Computed values

Bi2BaO6 (space group P-31m) / HSE06 / volume: 17 Å³ per atom
Ag2LiSO4F (space group P-42m) / TPSS / volume: 13 Å³ per atom
Zn3CdSe3Te (space group P3m1), uniaxially strained by +1.5% along [11-20], zero transverse strain / HSE06 / theoretical smallest direct gap: 0.689 eV / energy relative to the unstrained cell: 1.461 meV/atom / uniaxial stress, positive in tension: 1.185 GPa
HP-clinoenstatite magnesium metasilicate / PET-MAD-S 1.6 (machine-learned potential) (remark: without LO-TO splitting) / highest zone-center phonon: 1042 cm⁻¹; vs observed: MgSiO3 (R-3): highest zone-centre phonon = 802 cm⁻¹ (powder, 293 K, Raman spectroscopy)